NbV3O10 (P1) (at 1.5 GPa) was studied in r2SCAN, where its maximum distance from V to its first-shell neighbors equals 2.058 angstrom and its ΔV/V equals -1.878 %.
Within LDA, ordered MgS<sub>0.25</sub>Se<sub>0.75</sub> (Pmn2<sub>1</sub>) is found to have a V/N of 25.1 Å^3/atom.
Within PBEsol, CsBrF<sub>6</sub> (R-3m) is found to have a V/N of 18.5 Å^3/atom. Experimentally, CsBrF6 (R-3) has a volume of 17.48 Å³/atom (diffraction).
Within rVV10, CHP<sub>5</sub>O<sub>3</sub> (Cc) (remark: without LO-TO splitting) is found to have an ω<sub>max</sub>(Γ) of 2684 cm⁻¹.
RaSrO<sub>4</sub> (C2/m) (external pressure of 12 GPa) was studied in r2SCAN (remark: doubtful), where its directional harmonic mean hole mass ⟨1/m<sub>h</sub>*⟩⁻¹ equals 2.647 m₀.
UFeGa<sub>5</sub> (P4/mmm) was studied in HSE06, where its total magnetic moment per atom equals 0.00 μB/atom.
Fe<sub>3</sub>CoPd<sub>4</sub> (P4/mmm) was studied in EAM (force field), where its V/N equals 13.3 Å^3/atom.
Within PBEsol, HfAg (P4/nmm) is found to have a N(E) within ~0.2 eV of E<sub>F</sub> of 0.525 states/eV per atom and a Fermi velocity averaged over the Fermi surface of 5.027 10⁵ m/s.
Within PBEsol, Sr<sub>2</sub>CdPBi (Cmc2<sub>1</sub>) is found to have a calculated density of 5.908 g/cm^3, an avg. NN distance r<sub>NN</sub> of 2.925 angstrom, an a-axis length of 4.545 angstrom, a cell length b of 18.05 angstrom, a unit cell dimension c of 7.231 angstrom and an average distance from the Sr site to the atoms in its nearest-neighbour shell of 3.399 angstrom.
Within PET-OMat-S (machine-learned potential), K<sub>2</sub>Ga<sub>3</sub> (I4/mmm) is found to have a ΔH<sub>f</sub> of -0.14 eV/atom.
Within mBEEF, HgAsSb (P3m1) is found to have a V/N of 25.8 Å^3/atom.
CuAlO<sub>2</sub> (C2) was studied in MACE-MPA-0 (machine-learned potential) (remark: doubtful), where its lowest q = 0 optical phonon frequency ν<sub>opt</sub> (minus sign if imaginary) equals 60.45 cm⁻¹.
Within LMBJ, CaAl<sub>2</sub>Te<sub>4</sub> (I422) (under biaxial strain of +3% in the (110) plane) is found to have a directional harmonic mean hole mass ⟨1/m<sub>h</sub>*⟩⁻¹ of 0.602 m₀.
Within r2SCAN, Au7Cu (Cmmm) is found to have a lowest q = 0 optical phonon frequency ν<sub>opt</sub> (minus sign if imaginary) of 38.38 cm⁻¹.
In<sub>2</sub>CS (I-42d) was studied in PBEsol, where its C13 equals 70.05 GPa, its C33 equals 114.5 GPa, its C44 equals 53.39 GPa, its VRH Poisson's ratio equals 0.308, its longitudinal sound speed in the polycrystalline material equals 4.946 km/s and its transverse sound velocity v<sub>t</sub> of the polycrystalline aggregate equals 2.606 km/s.
Fe<sub>2</sub>CdSi (P4/mmm) was studied in PBEsol, where its C12 equals 117.8 GPa, its C13 equals 116.4 GPa, its C33 equals 186.7 GPa, its C44 equals 99.64 GPa, its maximum site-projected spin moment equals 1.143 μB and its VRH Poisson's ratio equals 0.281.
Mo<sub>3</sub>Se<sub>4</sub>Te<sub>2</sub> (P3m1) was studied in HSE06+D3, where its V/N equals 22.3 Å^3/atom.
CrAs (I4<sub>1</sub>md) (constrained to the VAs lattice) was studied in PBEsol+SOC, where its N(E) within ~0.2 eV of E<sub>F</sub> equals 0.947 states/eV per atom, its maximum site-projected spin moment equals 1.093 μB and its maximum on-site orbital magnetic moment (absolute value) equals 0.007 μB. As measured, CrAs (phase not stated) has an ordered moment of 1.7 μB (for Cr, helimagnetic, ambient pressure, neutron diffraction).
Within PET-OMat-S (machine-learned potential), Hg<sub>2</sub>Ge<sub>2</sub>SeS (Fmm2) (remark: doubtful: it relaxed to a cell whose proportions differ from the given one's by over 8%) is found to have a V/N of 28.2 Å^3/atom.
CoB (I4<sub>1</sub>/amd) (under biaxial strain of +1% in the (001) plane) was studied in HSE06, where its N(E) within ~0.2 eV of E<sub>F</sub> equals 0.258 states/eV per atom, its strain energy per atom equals 2.825 meV atom⁻¹ and its average of the two in-plane principal stresses (tension taken as positive) equals 5.942 GPa.
ErZrBi (P4/nmm) (external pressure of 4.5 GPa) was studied in HSE06 (remark: doubtful), where its N(E) within ~0.2 eV of E<sub>F</sub> equals 1.168 states/eV per atom.
Within LDA, NbIr<sub>2</sub> (C2/m) is found to have a N(E) within ~0.2 eV of E<sub>F</sub> of 0.918 states/eV per atom.
Within LAK, KBiSe<sub>2</sub> (P4/mbm) (constrained to the KAuSe<sub>2</sub> lattice) is found to have a N(E) within ~0.2 eV of E<sub>F</sub> of 0.522 states/eV per atom.
C<sub>10</sub>H<sub>4</sub>N<sub>4</sub>S<sub>4</sub> (P2<sub>1</sub>/c) (external pressure of 4 GPa) was studied in DD-RSH-CAM, where its calculated E<sub>gap</sub> equals 2.83 eV. Measurements on C10H4N4S4 (P21/c) at ambient pressure find an optical gap of 2.61 eV (powder, diffuse reflectance).